compound	space group	system	functional	remark	result	measured
Co3GaAl2	P4/mmm	-	PBEsol+DMFT	-	maximum PM-phase persistent d-shell moment 0.171 μ_B; max. instantaneous d moment 1.344 μ_B; ratio of the quasiparticle effective mass to the band mass 1.419	-
Ca2AgPt3	R-3m	-	PET-OMat-S (machine-learned potential)	-	K_0 107 GPa	-
Nb6IrAl	Pm-3	-	r2SCAN	-	electron-phonon resistivity at 300 K 75 μΩ·cm	-
Al5P3As2	Imm2	at a pressure of 2 GPa	r2SCAN	-	calculated minimum vertical band gap 1.773 eV	-
HfNbC2	R-3m	+3% biaxial strain in the (11-20) plane	HSE06	-	mean Fermi speed 7.197 10⁵ m/s	-
CaSiAs2	I-42d	-	LDA	-	cell volume per atom 23 Å^3/atom	-
ScAgTe2	P-4m2	-	rev-vdW-DF2	-	cell volume per atom 31 Å^3/atom	-
ZrRu2Sn	Fm-3m	+1% biaxial strain in the (001) plane, other dimensions held	r2SCAN	-	minimum optical phonon frequency ω_min at the Γ point (imaginary modes negative) 177.2 cm^-1	-
LaZrPt2Ge2	P-3m1	-	HSE06	-	calculated bandgap energy 0.0 eV	-
GaAlBAs3	C2221	-	TASK	-	hole effective mass (harmonic mean over directions) 0.237 m₀	-
LuAlTa2O8	Cmmm	on the lattice of ScAlTa2O8	MS1	-	calculated bandgap energy 2.7 eV	-
Hf2SiP3	P-4m2	-	HSE06	-	average DOS within approximately ±0.2 eV of the Fermi level 0.205 states/eV per atom	-
Pd4Cu2InSn	Cmmm	-	PBEsol	-	K_0 166 GPa	-
LiAgIn2S4	I-4	-	TASK	-	calculated bandgap energy 2.6 eV	-
In4NP3	R3m	biaxially strained by +3% in the (0001) plane	r2SCAN	without LO-TO splitting	highest Γ-point phonon frequency 501 cm^-1	-
CuAl2Se3Br	Cm	-	PBEsol	doubtful	average high-frequency dielectric constant 6.279; n_∞ (orientational average) 2.506	-
Ca2HfZrAs4	P2/m	with the lattice vectors of Ca2HfZrP4	r2SCAN	without LO-TO splitting	highest Γ-point phonon frequency 274 cm^-1	-
AcLuS3	Cmcm	-	HISS	-	electron band mass 0.46 m₀	-
bromellite (BeO)	-	at a pressure of 6 GPa	PET-OMat-S+D3(BJ) (machine-learned potential)	-	cell volume per atom 7 Å^3/atom	BeO (P63mc) at ambient pressure: volume 6.90 Å³/atom (diffraction)
FeRh3Al2	P4/mmm	-1.5% axial strain in the [100] direction	optPBE-vdW	-	net magnetic moment μ 0.7 μB/atom	-
MgTe	Fm-3m	+4.5% biaxial strain in (111), no Poisson relaxation	LAK	-	calculated minimum vertical band gap 2.229 eV	unstrained MgTe (F-43m): band gap 3.6 eV
MgRh2Ga	Fm-3m	-	r2SCAN	-	K_0 176 GPa	-
TiNiAl2	Cmcm	with the lattice vectors of ScNiAl2	PBEsol	-	electron-phonon resistivity at 300 K 72 μΩ·cm	-
SrAg2Te2	P-3m1	-	HISS+SOC	doubtful: the cell is unstable against strain in DFT	elastic stiffness constant C44 5.02 GPa; isotropic Poisson ratio (VRH) 0.375	-